{"compound": "TaAu3", "space_group": "P-6m2", "method": "DFT-r2SCAN", "volume per atom [Å³/atom]": 17.7}
{"compound": "Rb3VTe4", "space_group": "I-43m, No. 217", "method": "DFT-HSE06", "E_f [eV per atom]": -0.83}
{"compound": "Ti8C2N3", "space_group": "C2/m, No. 12", "system": "external pressure of 12 GPa", "method": "DFT (LDA)", "calculated band-gap energy [eV]": 0.00}
{"compound": "C2H7NS", "space_group": "Cc, No. 9", "system": "external pressure of 1.5 GPa", "method": "HSE06+D3", "unit-cell edge length a [Å]": 5.085, "ρ [g/cc]": 1.333, "⟨dNN⟩ [Å]": 1.140, "minimum first-shell distance around C [Å]": 1.090, "largest C–ligand distance in the first coordination shell [Å]": 1.092, "dilatation ΔV/V [%]": -6.923, "measured": "C2H7NS (Cc): a = 5.187, b = 9.311, c = 8.847 Å (193 K, X-ray diffraction, on the paper's own axes)"}
{"compound": "NiBiNO", "space_group": "P4/nmm, No. 129", "method": "r2SCAN+rVV10", "density of states within about 0.2 eV of the Fermi energy [states/eV per atom]": 0.214}
{"compound": "C6H12S2", "space_group": "P-1, No. 2", "method": "PET-MAD-S 1.6 (machine-learned potential)", "remark": "doubtful: it includes the strain energy of another functional's geometry", "E_f [eV per atom]": -0.12}
{"compound": "Sr6TeS4Se", "space_group": "C2/m, No. 12", "method": "SCAN+rVV10", "remark": "doubtful", "electron effective mass m* [m0]": 0.41}
{"compound": "MnIrCoGe", "space_group": "F-43m", "method": "DFT-HSE06", "remark": "without LO-TO splitting", "highest-frequency Γ mode without LO–TO splitting [cm⁻¹]": 261}
{"compound": "CoPtF6", "space_group": "P-31c, No. 163", "method": "SOGGA11", "remark": "doubtful: it includes the strain energy of another functional's geometry", "E_f [eV per atom]": -1.18}
{"compound": "ordered Ta0.5Nb0.5Mo", "space_group": "Pmmm, No. 47", "system": "ε_biax = -3% in the (010) plane", "method": "DFT-r2SCAN", "lowest zone-center optical phonon frequency (negative if imaginary) [cm⁻¹]": 165.9}
{"compound": "Ti3PtO", "space_group": "Pm-3m, No. 221", "method": "DFT-r2SCAN", "remark": "doubtful", "net magnetic moment μ [Bohr magnetons per atom]": 0.24}
{"compound": "C3Si", "space_group": "Pmma, No. 51", "method": "r2SCANh", "volume per atom [Å³/atom]": 8.0}
{"compound": "TeSe", "space_group": "P63mc", "method": "DFT-r2SCAN", "density of states within about 0.2 eV of the Fermi energy [states/eV per atom]": 0.359, "Fermi velocity averaged over the Fermi surface [10⁵ m/s]": 3.076, "E − E(P1) [meV/atom]": 367.5}
{"compound": "Cr3IrN", "space_group": "Pm-3m", "method": "DFT-PBEsol", "unit-cell edge length a [Å]": 3.770, "ρ [g/cc]": 11.22, "⟨dNN⟩ [Å]": 2.041, "measured": "a = 3.843 Å (cubic antiperovskite)"}
{"compound": "BiNiO3", "space_group": "Pm-3m, No. 221", "method": "SCAN", "density of states within about 0.2 eV of the Fermi energy [states/eV per atom]": 0.237}
{"compound": "InGaZnO4", "space_group": "R3m, No. 160", "system": "ε_biax = +0.5% in the (10-10) plane", "method": "DFT-PBEsol", "electron effective mass m* [m0]": 0.18, "measured": "unstrained InGaZnO4 (R-3m): electron mass = 0.2 m_e (Seebeck coefficient against carrier density)"}
{"compound": "ZnS", "space_group": "P6_3/mmc, No. 194", "method": "OFR2", "median optical excitation energy [eV]": 5.920}
{"compound": "PdNiSi", "space_group": "P4/nmm, No. 129", "method": "DFT-r2SCAN", "E_f [eV per atom]": -0.65}
{"compound": "TiNb5NiPt", "space_group": "Pmm2", "system": "+1.5% biaxial strain in the (100) plane", "method": "DFT-r2SCAN", "unit-cell edge length a [Å]": 5.051, "lattice constant b [Å]": 5.191, "lattice parameter c [Å]": 5.163, "ρ [g/cc]": 9.399, "⟨dNN⟩ [Å]": 2.618, "minimum first-shell distance around Pt [Å]": 2.815}
{"compound": "MnFe5PtNi", "space_group": "Amm2", "method": "DFT-PBEsol", "density of states within about 0.2 eV of the Fermi energy [states/eV per atom]": 0.970, "spin polarisation of the electronic states near the Fermi level [%]": -34.37, "highest spin magnetic moment among all atomic sites [Bohr magnetons]": 3.121}
{"compound": "TiPdSi", "space_group": "Pnma", "method": "AM05", "remark": "doubtful: it includes the strain energy of another functional's geometry", "E_f [eV per atom]": -0.94}
{"compound": "Ca3Al3Sn2SbO14", "space_group": "P321, No. 150", "method": "r2SCAN0", "calculated band-gap energy [eV]": 5.53}
{"compound": "C2N2S", "space_group": "Pbca, No. 61", "system": "(100) biaxial strain, ε∥ = +3%, ε⊥ = 0", "method": "rVV10", "electron effective mass m* [m0]": 1.84}
{"compound": "Tl2SnBr6", "space_group": "Fm-3m", "method": "DFT-r2SCAN", "calculated band-gap energy [eV]": 1.53}
{"compound": "MgCd2ZnS4", "space_group": "P-42m, No. 111", "method": "AM05", "isotropic shear modulus μ (Hill approximation) [GPa]": 19.91, "VRH-averaged elastic modulus E [GPa]": 54.05, "elastic stiffness coefficient c11 [GPa]": 79.60, "elastic stiffness coefficient c12 [GPa]": 56.26, "elastic stiffness coefficient c13 [GPa]": 54.92}
{"compound": "Sr2CdGeN", "space_group": "P2_1/m, No. 11", "system": "ε_biax = -3% in the (001) plane", "method": "DFT-PBEsol", "volume per atom [Å³/atom]": 23.4}
{"compound": "Ti2Co3Zn", "space_group": "P-3m1, No. 164", "system": "fixed Mn2Co3Zn cell", "method": "DFT-r2SCAN", "density of states within about 0.4 eV of the Fermi energy [states/eV per atom]": 0.742}
{"compound": "Cs2AgBiCl6 double perovskite", "system": "ε_biax = -1.5% in the (001) plane", "method": "vdW-DF-C09", "calculated band-gap energy [eV]": 1.56, "measured": "unstrained Cs2AgBiCl6 (double perovskite, Fm-3m): band gap = 2.77 eV"}
{"compound": "FrMnBi", "space_group": "P4/nmm, No. 129", "method": "SOGGA", "E_f [eV per atom]": 0.04}
{"compound": "ReNi2Pd2Cu3", "space_group": "P4mm", "method": "PET-OMat-S (machine-learned potential)", "lowest zone-center optical phonon frequency (negative if imaginary) [cm⁻¹]": 104.9}
{"compound": "ZrIrAs", "space_group": "P4/nmm, No. 129", "method": "DFT (LDA)", "density of states within about 0.2 eV of the Fermi energy [states/eV per atom]": 0.692}
{"compound": "Hg2SiTe4", "space_group": "P1", "method": "DFT-r2SCAN", "remark": "doubtful: it includes the strain energy of another functional's geometry", "total-energy difference E − E(ordered I-4) [meV/atom]": 52.28}